DFT results

[LDA+SOC] TaMoSeTe3, sheet, +1% uniaxial strain in its plane, at right angles to a shortest lattice vector: density of states within about 0.2 eV of the Fermi energy = 0.723 states/eV per atom
[PBE+D3(BJ)] alpha-AgAlO2: calculated lowest direct band-gap energy E_dir = 2.929 eV
[PBE] SrZrO3 (Imma), biaxially strained by -1.6% in the (001) plane: mean atomic volume = 13.8 Å³ per atom [experimental value: unstrained SrZrO3 (Pnma): volume = 13.79 Å³/atom (diffraction)]
[rVV10] LuNbZr2H6 (Amm2), P = 1.5 GPa: mean atomic volume = 10.7 Å³ per atom